Simulation summary

[r2SCAN+rVV10] SnC2O4 (C2/c), -1.5% biaxial strain in the (001) plane: lattice constant a = 10.10 Å, lattice constant b = 5.311 Å, lattice constant c = 8.083 Å, density = 3.796 g/cm³, mean distance to the nearest neighbour = 1.399 Å, shortest distance from Sn to its first shell of neighbours = 2.249 Å; vs expt.: SnC2O4 (C2/c): a = 10.33, b = 5.48, c = 8.2 Å (powder X-ray diffraction, on the paper's own axes)